DFT results

When Br1 Cl1 H2 K4 [P2/m] (at 2 gigapascals) is calculated with r2SCAN, the length of lattice vector a is 7.192 Å, the b-axis length is 4.154 Å, the c is 7.250 Å, the density is 2.224 g/cm³, the nearest-neighbor distance averaged over all atoms is 2.867 Å and the shortest K–X distance (X in the first shell) is 2.783 Å. Experimentally, Cd0.5Zn0.5Se (alloy, F-43m) has a band gap of 2.1 eV (experimental value quoted from Adachi's 2009 compilation). We ran HSE12s on ordered Cd$_{0.5}$Zn$_{0.5}$Se [Pmc2$_1$] and found that its calculated E$_g$ (direct) is 1.966 eV. We ran r2SCAN on TiNb3Pd8 [Immm] and found that its DOS within ~0.4 eV of E$_F$ is 0.526 states/eV per atom and its highest phonon frequency at q = 0 for the cell used in the calculation is 229.7 cm⁻¹. Experimentally, Al2Cu (I4/mcm) has a volume of 14.96 Å³/atom (diffraction). When θ-Al$_2$Cu [I4/mcm] is calculated with AM05, the cell volume per atom is 14 Å3/atom.